Calculated properties

Co2FeAl (I4/mmm) / hybrid DFT (HSE06) / magnetization M: 1.3 μB/atom; vs experiment: Co2FeAl (L2_1 Heusler, partly disordered, Fm-3m): saturation moment per atom = 1.323 μB (SQUID magnetometry)
MgMnNi2N (P4/mmm) / DFT (PBEsol) / magnetization M: 0.4 μB/atom
LiDySe₂ (R3̄m) / DFT (PBEsol) / magnetization M: 1.2 μB/atom
NiAg₂Cu₄(100) surface (I4mm), 4.1 Å thick / DFT-LDA / magnetization M: 0.1 μB/atom
α-PbCl2-type manganese difluoride(010) surface, 10.5 Å thick / DFT (PBEsol) (remark: not the ground state) / magnetization M: 1.7 μB/atom
KMoPO₅Cl(100) surface (P4/nmm), 9.7 Å thick / rMS-RPBEl / magnetization M: 0.1 μB/atom
Fe₄Pt₂Pd₂Ni, (100)-oriented film, slab thickness of about 11 Å, indexed in the ordered cell, Pd atoms nearest the surface replaced with Ag / DFT (r2SCAN) / magnetization M: 1.6 μB/atom
LaUAs₂ (P4/mmm) / DFT (r2SCAN) (remark: doubtful: the run may have ended in a false, metastable or unconverged electronic or spin state) / magnetization M: 0.7 μB/atom
Hf₂VSnSe₈ (P2/m), 2D sheet, 2-layer slab / rVV10 (remark: not the ground state) / magnetization M: 0.1 μB/atom
Co₂PtAl₃, (110)-oriented film, slab thickness of about 8 Å, indexed in the ordered cell, Al atoms nearest the surface replaced with Ga / DFT (r2SCAN) / magnetization M: 0.3 μB/atom
MnPdNiGa (I4̄m2) / MGGAC / magnetization M: 1.1 μB/atom
CsCo2S2 (I4/mmm) / DFT (PBEsol) / magnetization M: 0.3 μB/atom
NiGaF₆ (R3̄) / BEEF-vdW / magnetization M: 0.1 μB/atom
VSe2 (Cmce), sheet, 1 layer / DFT-LDA / magnetization M: 0.3 μB/atom
Ir3Co (Imm2), (100) surface, 5.4 Å film / HSE12s / magnetization M: 1.2 μB/atom
Ti₃CrN₄(112̄0) surface (R3̄m), 7.4 Å thick / v2-sregTM / magnetization M: 0.3 μB/atom
Y2Cr2CSi2 (C2/m), (100) surface, 4.3 Å film / r2SCAN+rVV10 / magnetization M: 1.2 μB/atom
CaNi₂O₅ (Pmmn) / DFT (r2SCAN) / magnetization M: 0.3 μB/atom
cobalt, (0001)-oriented film, t ≈ 15 Å, outermost Co atoms replaced with Ni / DFT (PBEsol) / magnetization M: 1.6 μB/atom
Ca₂MgNi₂O₆ (Amm2) / DFT (PBEsol) / magnetization M: 0.2 μB/atom
Co2Pt2NiAl (P4mm), (110) surface, 7.6 Å film / DFT (r2SCAN) (remark: doubtful) / magnetization M: 0.8 μB/atom
MnRu₅Al₄(110) surface (P4/mmm), 6.3 Å thick / DFT-LDA / magnetization M: 0.3 μB/atom
ScCr₂Te₄ (C2/m) / hybrid DFT (HSE06) / magnetization M: 1.0 μB/atom
Eu₂PI (R3̄m) / DFT (PBEsol) / magnetization M: 3.5 μB/atom